First-principles data

* HfGeO4 (I41/a): B3LYP ΔHf -2.75 eV atom⁻¹
* 2H-molybdenum diselenide (P63/mmc, No. 194): DFT-LDA ΔHf -0.73 eV atom⁻¹; vs experiment: formation enthalpy -234.2 kJ/mol, or -0.8091 eV/atom (powder, 298.15 K, fluorine-combustion calorimetry)
* Cr2SiO4 (chromium(II) orthosilicate) (Fddd, No. 70): optB86b-vdW computed minimum direct band gap 1.75 eV
* beryl (Be3Al2Si6O18): DFT (PBE) εs 5.6; vs experiment: static permittivity 6.75 (beryl)
* delafossite copper aluminum oxide (R-3m, No. 166): r²SCAN0 optical permittivity ε_opt 4.37; vs experiment: electronic permittivity 3.6 (single crystal, along c, refractive index from interference fringes)
* wolframite-type magnesium molybdate (P2/c, No. 13): BLYP εs 16.7; vs experiment: MgMoO4 (C2/m): static permittivity 7.07 (ceramic, microwave frequency)
* SrGa2S4 (strontium thiogallate) (Fddd, No. 70): B3LYP lattice constant a 12.451 angstrom, cell parameter along the b axis 20.969 angstrom, lattice parameter c 21.485 angstrom; vs experiment: a = 12.222, b = 20.501, c = 20.843 Å (orthorhombic layered, single crystal, 293 K, Fddd setting, single-crystal XRD, on the paper's own axes)
* MnSn2 (manganese distannide) (I4/mcm, No. 140): r²SCANh spin magnetic moment of Mn 3.89 μ_B; vs experiment: ordered moment 2.33 μB (tetragonal, for Mn, 4.2 K)
* Hg2SO4 (P2/c): HSE06+D3 lattice constant a 6.252 angstrom, cell parameter along the b axis 4.455 angstrom, lattice parameter c 8.457 angstrom, lattice angle β 92.67 degrees; vs experiment: a = 6.277, b = 4.429, c = 8.36 Å (single crystal, 295 K, single-crystal X-ray diffraction, on the paper's own axes)
* CsErZnSe3 (Cmcm, No. 63), r2SCAN+rVV10 optimized structure: HSE06 hybrid DFT (remark: 4f levels left out) computed electronic band gap 3.03 eV; vs experiment: optical gap 2.56 eV (for the face normal to the 10.9 Å axis, at an unstated temperature, by optical absorption, on a single crystal)
* perovskite YTiO3 (Pnma, No. 62): SCAN lattice constant a 5.703 angstrom, cell parameter along the b axis 7.582 angstrom, lattice parameter c 5.302 angstrom; vs experiment: a = 5.692, b = 7.623, c = 5.343 Å (290 K, X-ray diffraction, on the paper's own axes)
* EuO (europium monoxide) (Fm-3m, No. 225): vdW-DF3-opt2 longitudinal velocity of sound 4.75 km s⁻¹, transverse sound speed cT 2.78 km s⁻¹, θ_Debye 364 K; vs experiment: Debye temperature 350 K (single crystal, from elastic constants, from ultrasonic elastic constants at 78 K)
* orthorhombic divanadium carbide: vdW-DF2 ΔHf -0.37 eV atom⁻¹; vs experiment: V2C (phase not stated): formation enthalpy -147.5 kJ/mol (298 K)
* InI (indium(I) iodide) (Cmcm, No. 63), r2SCAN+rVV10 optimized structure: QSGW computed electronic band gap 2.19 eV
* ZrGeO4 (I41/a): LAK computed minimum direct band gap 4.76 eV
* Tl2Cu2SnS4 (Ibam), on the r2SCAN structure: CAM-B3LYP computed electronic band gap 3.57 eV; vs experiment: band gap 1.4 eV (powder)
* Na3Sn2ClF6 (R-3c, No. 167), geometry: r2SCAN: an optimally tuned hybrid with spin-orbit coupling computed minimum direct band gap 6.07 eV
* tetragonal Fe2B (I4/mcm): vdW-DF2 ΔHf -0.14 eV atom⁻¹; vs experiment: formation enthalpy -66.9 kJ/mol, or -0.231 eV per atom (at 298 K)
* CsSCN (cesium thiocyanate) (Pnma, No. 62): r2SCAN meta-GGA crystal cohesive energy 4.57 eV atom⁻¹
* hexagonal diiron phosphide: revTPSS spin magnetic moment of Fe 2.19 μ_B; vs experiment: ordered moment 1.7 μB (single crystal, for Fe, 77 K, polarized neutron diffraction at liquid-nitrogen temperature)
* In2BP3O12 (P63/m): optB86b-vdW computed electronic band gap 4.01 eV
* zircon lutetium orthovanadate, geometry: r2SCAN: B3LYP computed electronic band gap 4.76 eV; vs experiment: band gap 3.8 eV (single crystal)
* HoPt2 (Fd-3m): BEEF-vdW lattice constant a 7.707 angstrom; vs experiment: a = 7.586 Å (diffraction)
* FePS3 (C2/m): r2SCAN meta-GGA mean atomic volume 20.3 A^3/atom; vs experiment: volume 19.73 Å³/atom (diffraction)